First-principles data

r2SCAN run on Hf8NiPd [P4/mmm], uniaxial strain ε = +1% along [110] finished: atomic volume = 20.1 Å^3/atom
PET-OMat-S (machine-learned potential) run on ordered Ru2Si0.5Ge0.5 [Pmn21] finished: atomic volume = 13.6 Å^3/atom
PBEsol run on Zn2LaAuTe4 [P2/m], under 4 GPa (remark: doubtful: the cells may differ in a second way, such as a distortion that only some of them made, so their differences needn't come from the stated change) finished: atomic volume = 24.7 Å^3/atom
PBEsol run on MnSbS2Br [C2/m], biaxially strained by -1% in the (001) plane finished: atomic volume = 21.7 Å^3/atom; vs experimental value: unstrained MnSbS2Br (C2/m): volume = 23.38 Å³/atom (diffraction)
BEEF-vdW run on V4Ni3 [P6/mmm] finished: atomic volume = 12.3 Å^3/atom
r2SCAN run on ZnTe [P63/mmc], at 4 GPa finished: atomic volume = 26.7 Å^3/atom; vs experimental value: ZnTe (F-43m) at ambient pressure: volume = 28.22 Å³/atom (diffraction)
MACE-MPA-0 (machine-learned potential) run on Na3TaSe4 [I-42m] finished: atomic volume = 32.7 Å^3/atom
r²SCAN+D3(BJ) run on C4H7BrINS2 [Cc], -3% uniaxial strain along [100] finished: atomic volume = 13.8 Å^3/atom; vs experimental value: unstrained C4H7BrINS2 (Cc): volume = 14.56 Å³/atom (293 K, diffraction)
SevenNet-l3i5 (machine-learned potential) run on RbKOsO2F4 [Cm] finished: atomic volume = 16.4 Å^3/atom
PBEsol run on CrB2 [R-3m] finished: atomic volume = 7.7 Å^3/atom; vs experimental value: CrB2 (P6/mmm): volume = 7.82 Å³/atom (diffraction)
r2SCAN run on MoPd7 [P-6m2] finished: atomic volume = 14.9 Å^3/atom
PET-MAD-S 1.6 (machine-learned potential) run on Al7P2As3Sb2 [Cm] finished: atomic volume = 23.9 Å^3/atom
PET-OMat-S (machine-learned potential) run on TaRh2 [Immm] finished: atomic volume = 15.4 Å^3/atom
AM05 run on ordered Sn2.5Ge0.5N4 [R-3m] finished: atomic volume = 12.7 Å^3/atom
HSE06 run on MgDy2S3 [P-3m1] finished: atomic volume = 21.7 Å^3/atom
LDA run on C18H10F2N2O4 [P-1], at 2 GPa finished: atomic volume = 8.5 Å^3/atom; vs experimental value: C18H10F2N2O4 (P-1) at ambient pressure: volume = 10.92 Å³/atom (293 K, diffraction)
PBEsol run on Hf2ReRh [P4/mmm] finished: atomic volume = 16.9 Å^3/atom
PET-OMAD-S (machine-learned potential) run on Mg2SiGe2 [R3m] finished: atomic volume = 24.3 Å^3/atom
MS2 run on Y2FeCo3 [R-3m] finished: atomic volume = 15.3 Å^3/atom
PBEsol run on Ca2ScNbO6 [Fm-3m] finished: atomic volume = 12.7 Å^3/atom
PET-OMat-S (machine-learned potential) run on YCo2Sb2 [I4/mmm] finished: atomic volume = 19.5 Å^3/atom
MACE-MPA-0 (machine-learned potential) run on Zr2CoGe2 [C2/m], at 15 GPa finished: atomic volume = 15.7 Å^3/atom
r²SCAN+D3(BJ) run on C2H4N4 [Cc] finished: atomic volume = 9.3 Å^3/atom; vs experimental value: volume = 10.35 Å³/atom (296 K, diffraction)
LDA run on beta-PbO2 [P42/mnm], biaxially strained by +0.5% in the (110) plane finished: atomic volume = 13.9 Å^3/atom; vs experimental value: unstrained PbO2 (P42/mnm): volume = 13.88 Å³/atom (diffraction)
PBEsol run on ScAl6BP8 [P3m1] finished: atomic volume = 19.9 Å^3/atom
PBEsol run on Ru2AgCu5 [P3m1], uniaxial strain ε = -3% along [0001] finished: atomic volume = 12.5 Å^3/atom
r2SCAN run on Fe2CoPt3 [Cmmm] finished: atomic volume = 13.7 Å^3/atom
HSE06 run on In3GaAl3As7 [R3m] finished: atomic volume = 25.1 Å^3/atom
SevenNet-l3i5 (machine-learned potential) run on Nb3Co2RuSi3 [P3m1] finished: atomic volume = 15.8 Å^3/atom
r2SCAN run on KNaSr2Cl6 [R3], biaxially strained by -2.4% in the (10-10) plane finished: atomic volume = 30.4 Å^3/atom
PET-OMAD-S+D3(BJ) (machine-learned potential) run on C7H6N2 [P21] finished: atomic volume = 8.9 Å^3/atom; vs experimental value: volume = 9.55 Å³/atom (110 K, diffraction)
PBEsol run on KCrO2 [C2/m] finished: atomic volume = 11.7 Å^3/atom; vs experimental value: KCrO2 (R-3m): volume = 11.97 Å³/atom (diffraction)